We ran r2SCAN on the (021) surface of Sr3MoN4 (Pbca) and found that its surface energy σ is 0.76 J m⁻².
When thallium replacing lead in PbPtBr6 (C2/c, monoclinic) is calculated with r2SCAN+rVV10, against HSE06's band edges, the distance of the deepest charge transition level from the closer band edge is 1.02 eV, the donor level below the CBM is 1.58 eV and the dopant acceptor level above the VBM is 1.02 eV.
We ran r2SCAN on AuSn3Se2 (I4/mmm) and found that its formation enthalpy is -0.30 eV/atom.
We ran r2SCAN on Mn4N3 (I4/mmm, tetragonal) and found that its G is 101 GPa and its Young's modulus is 245 GPa.
When Sc2ZnS (Cmcm) is calculated with r2SCAN+rVV10, the G is 52 GPa and the Young's modulus is 133 GPa.
We ran the study of a defect (r2SCAN+rVV10, against HSE06's band edges) on interstitial gallium in Bi3SbTe6 (P2_1/m, monoclinic) and found that its defect formation energy at mid-gap under the most favorable growth conditions is 0.33 eV and its interstitial E_f at E_F = E_g/2 (elemental chemical potential) is -0.30 eV.
We ran r2SCAN on Y2Mo3O12 (Pba2, orthorhombic) and found that its energy of the self-trapped electron level below the conduction band edge is 1.85 eV and its stabilization energy due to electron self-trapping is 0.76 eV.
When Ti3B3N (Cmcm) (compare: mixture) is calculated with RPBE, the GGA-RPBE atomic volume is 9.67 Å³ per atom and the ΔE_f (RPBE) is -1.127 eV/atom.
We ran r2SCAN on a neutral vacant gallium site in MnGa2F6 (Pnma, orthorhombic) and found that its vacancy-induced change in total magnetic moment is 1 μ_B.
We ran HSE06 on KNdTe2 (R-3m, rhombohedral) (remark: 4f levels left out) and found that its calculated E_g^dir is 2.70 eV and its calculated band gap including spin-orbit coupling is 1.58 eV.
When Sr4Sn11MoO16 (P1, triclinic) is calculated with r2SCAN, the total magnetic moment per atom is 0.00 μB/atom.
When a (100)-oriented spinel LiTi2O4 surface is calculated with r2SCAN, the surface energy σ is 1.12 J m⁻².
When HfTaAl6 (P4/mmm, tetragonal) is calculated with PBEsol, the bulk elastic modulus is 124 GPa.
When KWN2 (I-42d, tetragonal) is calculated with r2SCAN+rVV10, the total magnetic moment per atom is 0.00 μB/atom.
We ran r2SCAN on Sc10C3Sb4 (I4/mmm, tetragonal) and found that its formation enthalpy is -0.94 eV/atom.
We ran r2SCAN on a (0001)-oriented Hf2InN surface (P6_3/mmc, hexagonal) and found that its surface energy σ is 1.87 J m⁻².
When Ga6Se7 (P2_1/m, monoclinic) is calculated with HSE06, the calculated E_g^dir is 1.13 eV and the calculated band gap including spin-orbit coupling is 0.79 eV.
When BaSr4O5 (I4/m) is calculated with r2SCAN, the calculated VBM–CBM gap is 3.08 eV.
We ran G0W0 with the Bethe-Salpeter equation (from r2SCAN) on MoAs2O7 (P2_1/c, monoclinic) (remark: estimated for the indirect exciton, with the direct one at 3.66 eV) and found that its calculated G0W0+BSE optical gap is 3.27 eV.
We ran r2SCAN+rVV10 on a (011)-oriented Pb23SnO24 surface (Amm2, orthorhombic) and found that its surface energy σ is 0.46 J m⁻².
When langasite-type Ca3Ga3TaSi2O14 is calculated with r2SCAN, the V/N is 12.3 Å³ per atom. When Ca3Ga3TaSi2O14 (P321) is measured, the volume is 12.34 Å³/atom (293 K, diffraction).
When a (111)-oriented ScNi surface (Pm-3m, cubic) (nonmagnetic calculation) is calculated with r2SCAN+rVV10, the work function φ is 3.39 eV.
When Ca12Ag5In (Immm, orthorhombic) is calculated with r2SCAN, the formation enthalpy is -0.26 eV/atom.
When the (121) surface of NdLuO3 (Pnma) is calculated with r2SCAN (remark: 4f levels left out), the ionization potential (IP) is 5.92 eV.
We ran r2SCAN+rVV10 on a (110)-oriented zinc-blende MgS surface (atoms: as cut) and found that its IE (semilocal DFT) is 5.73 eV and its CBM depth below vacuum (semi-local functional) is 1.61 eV.
When Tl2AgNbS4 (Fddd) is calculated with r2SCAN+rVV10, the calculated E_g^dir is 2.08 eV.
We ran r2SCAN+rVV10 on SrYF5 (C2/c, monoclinic) and found that its G is 36 GPa and its Young's modulus is 94 GPa.
We ran r2SCAN+rVV10 on ZrW2O8 (P213) and found that its DOS effective mass of electrons m_de is 9.65 m₀, its density of states effective mass of holes m_dh is 11.25 m₀, its minimum CB to CB+1 separation ΔE_min around the CBM is 0.00 eV, its smallest principal value of the conduction-band effective mass tensor is 3.16 m₀, its maximum directional electron effective mass is 3.16 m₀ and its energy of the lowest opposite-spin conduction state above the conduction band minimum is 0.00 eV.
We ran r2SCAN+rVV10 on Bi6TeO12 (R-3, rhombohedral) and found that its G is 25 GPa and its Young's modulus is 68 GPa.
When Sc2SnTe4 (C2/m) is calculated with r2SCAN, the bulk elastic modulus is 37 GPa.
We ran r2SCAN on GdTaGe (P4/nmm) and found that its bulk elastic modulus is 108 GPa.
We ran r2SCAN+rVV10 on Ag3Ge5P6 (I-43m) and found that its total magnetic moment per atom is 0.00 μB/atom.